DFT results

[r2SCAN+rVV10] Ir4PtBe7 intermetallic (P4/mmm, tetragonal): highest plasma frequency of any direction = 7.68 eV, difference between the highest and the lowest plasma frequency = 4.63 eV
[r²SCAN] Ca5Pd2 (C2/c): volume = 30.1 Å³/atom
[PBEsol] niobium phosphide (NbP) (P-6m2, hexagonal): resistivity at 300 K = 24.3 μΩ cm [measured: NbP (non-centrosymmetric tetragonal, I41md): resistivity 33 μΩ cm (single crystal, 300 K, electrical transport)]
[r2SCAN+rVV10] silver zinc titanium sulfide (Ag2ZnTiS4) (I-4, tetragonal): formation energy = -0.81 eV/atom
[r²SCAN] K3Nb(O2)4 (I-42m, tetragonal): formation energy = -1.54 eV/atom
[r²SCAN] TiNb2Re intermetallic (Fm-3m, cubic): formation energy = -0.20 eV/atom
[r²SCAN] alpha-PbSnF4 (P4/nmm): density = 6.84 g/cm³, energy above competing phases = 4 meV/atom, cohesive energy = 4.09 eV/atom [measured: density 6.57 g/cm³ (tetragonal, X-ray density)]
[GW (G0W0 from r2SCAN)] Li5VSi2O9 (P1, triclinic): theoretical band gap = 7.14 eV
[PBE] YPd2Cd3 intermetallic (P6/mmm, hexagonal): density = 8.39 g/cm³, energy above competing phases = 70 meV/atom, cohesive energy = 2.75 eV/atom, states at Fermi level = 0.62 per eV per atom
[r²SCAN] AgInGeSe4 (I-4, tetragonal): density = 5.39 g/cm³, energy above competing phases = 22 meV/atom, cohesive energy = 3.18 eV/atom
[r²SCAN] Li2Ti2CO2 (P-3m1, trigonal): density = 3.97 g/cm³, cohesive energy = 5.49 eV/atom, states at Fermi level = 0.261 per eV per atom
[PBEsol] Hf2Pb intermetallic (I4/mmm, tetragonal): density = 13.95 g/cm³, states at Fermi level = 0.80 per eV per atom